First-principles data

When Cs<sub>2</sub>Rb<sub>2</sub>HgSb<sub>2</sub> in R-3m, No. 166 (biaxially strained by -2% in the (0001) plane) is calculated with PBEsol, the hole mass (harmonic mean over directions) is 1.065 m_e, the energy relative to the unstrained cell is 3.056 meV/atom and the mean in-plane stress, positive in tension is -0.485 GPa. When ordered LaSc<sub>3</sub>Sb<sub>0.5</sub>As<sub>3.5</sub> in Imm2, No. 44 is calculated with r2SCAN, the density is 5.261 g/cm³, the mean distance to the nearest neighbour is 2.784 Å, the lattice constant a is 8.136 Å, the lattice constant b is 11.41 Å, the lattice constant c is 8.114 Å and the mean distance from the La site to its 6 nearest neighbours is 2.981 Å. When CH<sub>3</sub>BCl<sub>5</sub>NSi in P2<sub>1</sub>/m, No. 11 is calculated with HSE06+D3(BJ) (remark: doubtful: it includes the strain energy of another functional's geometry), the formation energy is -0.90 eV per atom. We ran PET-MAD-S 1.6 (machine-learned potential) on Hg<sub>5</sub>ZnS<sub>4</sub>TeSe in Pm, No. 6 (pressurized to 2 GPa) and found that its volume is 26.0 Å³ per atom. When BeCu3O4 in P-43m is calculated with N12 (remark: doubtful: the cell is unstable against strain in DFT), the longitudinal speed of sound in a polycrystal is 6.569 km/s, the transverse speed of sound in a polycrystal is 3.079 km/s and the elastic Debye temperature is 481.8 K. We ran HISS on TaTiSi in P4/nmm, No. 129 (remark: without LO-TO splitting) and found that its highest zone-center phonon frequency is 410 cm⁻¹. We ran r2SCAN+D3(BJ) on C<sub>9</sub>H<sub>3</sub>Cl<sub>2</sub>NO<sub>2</sub>S in C2/c, No. 15 (pressurized to 3 GPa) and found that its theoretical band gap is 2.78 eV. We ran PBEsol on WCuAl in Imma, No. 74 (remark: without LO-TO splitting) and found that its highest zone-center phonon frequency is 560 cm⁻¹. When Pt<sub>2</sub>AgNiSi<sub>4</sub> in Pm, No. 6 (biaxially strained by +1.5% in the (001) plane) is calculated with PBEsol, the theoretical band gap is 0.00 eV. We ran revTPSS on A15 Ti<sub>3</sub>Ir ([110] axis strained uniaxially by +1.5%) (remark: doubtful: the cells may differ in a second way, such as a distortion that only some of them made, so their differences needn't come from the stated change) and found that its density of states within about 0.2 eV of the Fermi level is 1.210 states/eV per atom. We ran rev-vdW-DF2 on SnP<sub>4</sub>S<sub>7</sub> in P-3m1, No. 164 and found that its volume is 18.5 Å³ per atom. When TeO<sub>2</sub> in C2/c, No. 15 is calculated with r2SCAN+rVV10, the theoretical smallest direct gap is 3.941 eV. Measurements on TeO2 (alpha-TeO2 (paratellurite), P41212) find a smallest direct gap of 3.79 eV (powder, diffuse reflectance spectroscopy).